crystal & symmetry & system & method & remark & result & measured \\
\hline
HfSSe & P3m1 & sheet, 1 layer & DFT-LDA & doubtful & conduction band minimum below the vacuum level 5.16 eV & - \\
trigonal Ga$_{5}$AlP$_{6}$ & #156 & neutral phosphorus vacancy defect (site 5 of 6), supercell size: 48 atoms & GGA-PBEsol & doubtful: the moment doesn't fit the electron count, so bands are partly filled on this k-mesh & net magnetic moment of the simulation cell (spin only) 0.520 Bohr magnetons; largest local spin magnetic moment μ$_{spin}$ 0.042 Bohr magnetons & - \\
Hf$_{3}$S$_{5}$Te & - & 2D sheet & r²SCAN & - & calculated band gap 1.23 eV & - \\
MoSeTe & - & 2D sheet & DFT-LDA & doubtful & VBM depth below vacuum 5.59 eV & - \\
orthorhombic CoFe & #65 & (100) surface, 8.3 Å thin film & PET-OMat-S (machine-learned potential) & - & specific surface energy 2.67 J m⁻² & - \\
low cristobalite (silicon dioxide) & - & (001) surface, 10.7 Å thin film & HSE & - & calculated band gap 5.29 eV & bulk SiO2 (amorphous): band gap = 8.9 eV (approximate) \\
W2Mo2S7Te & P3m1 & neutral Mo vacancy (site 1 of 2), 36-atom cell & optB88-vdW & - & calculated largest energy gap near the Fermi level 0.334 eV; calculated gap between the highest occupied and lowest unoccupied levels 0.334 eV & - \\
dhcp cobalt & #194 & (0001) surface, 4.0 Å thin film & GGA-PBEsol & - & work function φ 5.15 eV & Co (hcp, P63/mmc): work function = 5.1 eV ((0001) face, 300 K, photoemission) \\